Calculated properties

With rVV10, we obtain for monoclinic C8H4Cl2N2 (C2/c) (remark: doubtful) a hole effective mass m_h* harmonically averaged over directions of 1.847 m₀.
Calculations on monoclinic KInP2S7 (C2) with GW (G₀W₀@r2SCAN) yield a computed band gap of 3.73 eV.
With DFT-LDA, we obtain for tetragonal FeCdGe2As4 (I-4) a net magnetization of 0.44 μB per atom.
Calculations on RuAuNi4Si6 (Pmm2) with optB88-vdW yield a mean atomic volume of 13.0 Å^3/atom.
Calculations on rhombohedral Ta2GaC (R-3m) with r2SCAN meta-GGA yield a mean atomic volume of 14.4 Å^3/atom.
With r2SCAN meta-GGA, we obtain for cubic Fe13Ge3 (Pm-3m) (-1.5% uniaxial strain along [110]) a mean atomic volume of 12.0 Å^3/atom.
With HSE06 hybrid DFT, we obtain for CaHgAs (C2/m) a bulk modulus K of 49 GPa.
With HSE06 hybrid DFT, we obtain for rhombohedral Rb3TaSeTe3 (R3m) a computed minimum vertical band gap of 2.227 eV and a hole effective mass m_h* harmonically averaged over directions of 0.894 m₀.
With HSE06 hybrid DFT, we obtain for trigonal Li2SrSe2 (P-3m1) a formation energy from the elements of -1.73 eV atom⁻¹.
Calculations on rhombohedral RbPrSe2 (R-3m) (+2.4% biaxial strain in the (10-10) plane) with HSE06 hybrid DFT yield a net magnetization of 0.50 μB per atom.
Calculations on monoclinic cadmium pyrotantalate (Cd2Ta2O7) (C2/m) with r2SCAN meta-GGA yield a mean atomic volume of 15.6 Å^3/atom. Experimentally, Cd2Ta2O7 (Fd-3m) has a volume of 12.71 Å³/atom (diffraction).
Calculations on hexagonal Hf2N2Se (P63/mmc) (+0.8% biaxial strain in the (0001) plane) with DFT (PBEsol) yield an average electron effective mass of 0.43 m₀.
With HSE06 hybrid DFT, we obtain for rhombohedral ordered Hf0.5Ti0.5NiSi (R3m) (-1.5% biaxial strain in the (0001) plane, other dimensions held) (remark: doubtful: two programs disagree under PBEsol) a strain energy of 10.04 meV per atom.
With r2SCAN meta-GGA, we obtain for cubic cobalt diphosphide (CoP2) (Pa-3) a formation energy from the elements of -0.28 eV atom⁻¹.
Calculations on monoclinic CoIrGe2 (P21) with optB88-vdW (remark: doubtful: it includes the strain energy of another functional's geometry) yield a formation energy from the elements of -0.11 eV atom⁻¹.
With HSE06 hybrid DFT, we obtain for Pb6SSeTe4 (Cm) (-1% biaxial strain in the (100) plane) an a-axis lattice constant of 19.65 Å, a unit-cell parameter b of 4.454 Å, a length of lattice vector c of 8.999 Å, a ρ of 8.075 g/cm^3, a mean nearest-neighbour distance of 3.080 Å and a shortest Se–neighbor distance in the first coordination shell of 3.039 Å.
With PET-OMAD-S (machine-learned potential), we obtain for Ta15Ru (Pm-3m) (remark: without LO-TO splitting) a highest optical phonon frequency at Γ of 179 cm-1.
With sX-LDA, we obtain for orthorhombic HfZrMoTiO8 (P222) a computed band gap of 2.14 eV.
Calculations on trigonal Ge6SiC (P3m1) with TPSS yield a N(E) within ~0.2 eV of E_F of 0.086 states/eV per atom.
Calculations on AgCu2In5 (Cm) (-0.8% biaxial strain in the (001) plane) with r2SCAN meta-GGA yield a mean atomic volume of 20.6 Å^3/atom.
With PET-OMAD-S (machine-learned potential), we obtain for monoclinic Hf6C3N (C2) a mean atomic volume of 14.5 Å^3/atom.
With PET-MAD-S 1.6 (machine-learned potential), we obtain for LaRu2GeSi (I4mm) (+1.5% biaxial strain in the (001) plane) a mean atomic volume of 18.6 Å^3/atom.
Calculations on trigonal Fe5Sn (P-3m1) with SCAN yield a mean atomic volume of 13.0 Å^3/atom.
With DFT (PBEsol), we obtain for trigonal ordered In0.75Ga0.125Al0.125N (P3m1) (-1.2% biaxial strain in the (0001) plane) a hole effective mass m_h* harmonically averaged over directions of 0.140 m₀, a strain energy of 3.939 meV per atom and an avg. in-plane stress (+ = tension) of -3.595 GPa.
With BEEF-vdW, we obtain for cubic Cu3AsSe4 (P-43m) a N(E) within ~0.2 eV of E_F of 0.518 states/eV per atom.
With DFT (PBEsol), we obtain for tetragonal TiNb2Ge2 (P4/mbm) a N(E) within ~0.2 eV of E_F of 0.346 states/eV per atom.
With HSE06 hybrid DFT, we obtain for orthorhombic ordered Ga0.5Al0.5P0.5Sb0.5 (Pmc21) (on the lattice of GaAlAsSb) a computed minimum vertical band gap of 0.796 eV.
Calculations on rhombohedral Ca2IrZnO6 (R3) with DFT (PBEsol) yield a maximum local spin moment of 1.408 μB.
With HSE06 hybrid DFT, we obtain for Zn4As3P5 (P1) (on the lattice of Cd4As3P5) a computed minimum vertical band gap of 2.003 eV.
Calculations on C6H6ClN (P21/m) with r2SCAN+D3(BJ) yield an average Cl-site bond length (first coordination sphere) of 1.753 Å.
With HSE06 hybrid DFT, we obtain for monoclinic Hf4Ni3Au (Pm) a mean atomic volume of 17.2 Å^3/atom.
With r2SCAN meta-GGA, we obtain for triclinic Sb4Ta2O11 (P-1) (+1.5% biaxial strain in the (001) plane) an a-axis lattice constant of 6.763 Å, a unit-cell parameter b of 7.668 Å, a length of lattice vector c of 10.01 Å, a ρ of 6.676 g/cm^3, a mean nearest-neighbour distance of 1.973 Å and a shortest Sb–neighbor distance in the first coordination shell of 1.984 Å.